First-principles data

## (001)-oriented rocksalt SnTe surface, 9.4 Å film
DFT-HSE06 results
computed minimum direct band gap: 0.583 eV
expt.: bulk SnTe (NaCl type, Fm-3m): band gap = 0.18 eV (at L)

## (100)-oriented Ga3In2As5 surface (space group C2, No. 5), 18.5 Å film
HSE06@PBE results
computed minimum direct band gap: 1.399 eV
expt.: Ga0.6In0.4As (alloy, F-43m): band gap = 0.9 eV (polycrystal, direct, n-type, extrapolated to 0 K, optical absorption)

## (001)-oriented rocksalt AgCl surface (space group Fm-3m, No. 225), 11.2 Å film
DFT-HSE06 results
computed minimum direct band gap: 3.806 eV
expt.: bulk AgCl (Fm-3m): smallest direct gap = 5.15 eV (single crystal, direct transition at zone centre)

## (11-20)-oriented Ga2S3 surface (space group R-3, No. 148), 6.2 Å film
HSE06@PBE results
remark: doubtful: the cells may differ in a second way, such as a distortion that only some of them made, so their differences needn't come from the stated change
computed minimum direct band gap: 3.293 eV
expt.: bulk Ga2S3 (Cc): band gap = 3.2 eV

## skippenite (Bi2Se2Te) (space group R-3m), sheet, 3 layers
DFT (LDA) results
computed minimum direct band gap: 0.553 eV
expt.: bulk Bi2Se2Te (alloy, R-3m): band gap = 0.25 eV (ARPES at 10-80 K)

## Sn3GeS4Se4 (space group P3m1, No. 156)
DFT (LDA) results
computed minimum direct band gap: 0.421 eV

## (010)-oriented KSb surface (space group P2_1/c, No. 14), 10.6 Å film
HSE06@PBE results
remark: doubtful: the gap is so narrow that the bands may be crossed or inverted
computed minimum direct band gap: 0.189 eV
expt.: bulk KSb (P21/c): band gap = 0.9 eV

## H4CdZnO4 (space group P2/m, No. 10), 2D form, 1 layer
PBEsol+D3 results
computed minimum direct band gap: 2.662 eV

## (010)-oriented AlIn2ScN4 surface (space group Cm, No. 8), 8.5 Å film
DFT-HSE06 results
computed minimum direct band gap: 2.186 eV

## Ag4BrClI2 (space group I4mm, No. 107), 2D form, 2 layers
PBE0@PBE results
computed minimum direct band gap: 3.188 eV

## SrMg2FeH8 (space group P-3m1), (10-10) surface, 7.8 Å film
DFT-PBEsol results
remark: doubtful
computed minimum direct band gap: 1.835 eV

## ScGaO3 (space group P3m1, No. 156), 2D form, 1 layer
DFT (LDA) results
computed minimum direct band gap: 1.341 eV